Calculations on HfZrCo2Au2Zn2 (space group P-4m2) with WC (remark: doubtful: it includes the strain energy of another functional's geometry) yield a formation energy per atom of -0.28 eV atom⁻¹.
With LAK, we obtain for BaSr2RuSb2O6 (space group P3m1) (+2% biaxial strain in the (0001) plane) a DOS within ~0.4 eV of EF of 0.295 states/eV per atom.
With DFT (r2SCAN), we obtain for WMn2Ge (space group P4/mmm) (+2.25% biaxial strain in the (001) plane, other dimensions held) a mean nearest-neighbour (NN) spacing of 2.574 Å, a shortest center-to-vertex distance in the Mn coordination polyhedron of 2.571 Å and a maximum first-shell Mn–neighbour separation r_max of 3.043 Å.
Calculations on PtAg (space group R-3m) (-0.5% biaxial strain in the (0001) plane) with DFT-PBEsol yield a DOS within ~0.2 eV of EF of 0.694 states/eV per atom, a mean Fermi speed of 5.183 10⁵ m/s, a strain energy of 0.873 meV per atom and a ⟨σ∥⟩ (tension positive) of -1.820 GPa.
With DFT (r2SCAN), we obtain for K2NbRuO6 (space group Fm-3m) a volume of 12.2 Å^3/atom.
Calculations on cubic TiGa7 (space group Fm-3m) with r2SCAN+D3(BJ)-ATM yield a volume of 16.3 Å^3/atom.
Calculations on Ti2AlC MAX phase (+4.5% isotropic strain within the (10-10) plane) with DFT (r2SCAN) yield a DOS within ~0.2 eV of EF of 0.344 states/eV per atom, a strain energy of 54.75 meV per atom and a ⟨σ∥⟩ (tension positive) of 12.83 GPa.
Calculations on trigonal Ni5Al3 (space group P3m1) (FM spin arrangement) with DFT (LDA) yield a DOS within ~0.4 eV of EF of 1.033 states/eV per atom, a spin polarization near the Fermi level of -28.35 % and a maximum site-projected spin moment of 0.528 Bohr magnetons.
With hybrid DFT (HSE06), we obtain for Sr2AuAsO6 (space group C2/m) (-0.75% biaxial strain in the (010) plane) a calculated band gap Eg of 3.27 eV.
With DFT (r2SCAN), we obtain for tetragonal Sr2HfTiO6 (space group I4/m) (shear strain of +1.5% between the [001] and [110] directions) a strain energy of 0.588 meV per atom and a tangential stress of 1.241 GPa.
Calculations on tetragonal SiTe2 (space group I4/mcm) with DFT-PBEsol yield a DOS within ~0.2 eV of EF of 0.467 states/eV per atom.
With DFT (r2SCAN), we obtain for trigonal NaPdAu3C6N6 (space group P312) (pressure: 12 GPa) a volume of 13.2 Å^3/atom.
Calculations on alpha-Mg2C3 (-2% isotropic strain within the (001) plane) with hybrid DFT (HSE06) yield a lattice parameter a of 5.160 Å, a unit cell dimension b of 6.267 Å, a lattice parameter c of 3.784 Å, a density of 2.297 g/cm³, a mean nearest-neighbour (NN) spacing of 1.655 Å and a shortest center-to-vertex distance in the Mg coordination polyhedron of 2.165 Å. Experiment gives Mg2C3 (Pnnm) a = 5.279 Å (powder X-ray diffraction, on the paper's own axes). Experiment gives unstrained Mg2C3 (Pnnm) a density of 2.204 g/cm³ (X-ray).
Calculations on hexagonal SiC (space group P6_3/mmc) with hybrid DFT (HSE06) yield a calculated band gap Eg of 1.67 eV. Experimentally, SiC (α, P63mc) has a band gap of 3.03 eV (0 K).
Calculations on trigonal PbZn7O8 (space group P3m1) with DFT-PBEsol yield a calculated band gap Eg of 1.16 eV.
With DFT-PBEsol, we obtain for orthorhombic Ni4TiSi3 (space group Cmm2) a bulk modulus B0 of 186 GPa.
With SevenNet-0 (machine-learned potential), we obtain for Cr2AlC MAX phase (space group P6_3/mmc) an elastic stiffness coefficient c44 of 51.45 GPa, a VRH Poisson's ratio of 0.380, a longitudinal wave velocity of the polycrystalline aggregate of 6.728 km s⁻¹, an aggregate shear-wave velocity VS of 2.956 km s⁻¹ and a Debye temperature from elastic constants of 444.8 K. Measurements on it find a Poisson's ratio of 0.2, a longitudinal speed of sound of 7.215 km/s (polycrystal, ultrasonic speeds of sound), a transverse speed of sound of 4770 m/s (211 MAX phase) and a Debye temperature of 644 K (polycrystal, from elastic constants, ultrasonic speeds of sound).
With BEEF-vdW, we obtain for 1T'-TaTe2 (space group C2/m) a volume of 28.0 Å^3/atom. As measured, it has a volume of 26.32 Å³/atom (diffraction).
Calculations on trigonal Li2Ta2Se3S (space group P3m1) with optB88-vdW yield a hole eff. mass (directional harmonic avg.) of 0.684 m₀.
With WC, we obtain for rhombohedral Ga3Al2N4P (space group R3m) a calculated band gap Eg of 0.00 eV.
With DFT (r2SCAN), we obtain for hexagonal Mg2LaZnP3 (space group P6_3/mmc) a volume of 22.7 Å^3/atom.
Calculations on PbHfS3 (space group R-3) (on the lattice of BaHfS3) with hybrid DFT (HSE06) yield a calculated band gap Eg of 2.01 eV.
Calculations on ZnHg2S2Se (space group Cmc21) with Stillinger-Weber (force field) yield a volume of 24.3 Å^3/atom.
With DFT (r2SCAN), we obtain for tetragonal AgNaIn2Te4 (space group I-42m) a hole eff. mass (directional harmonic avg.) of 0.301 m₀.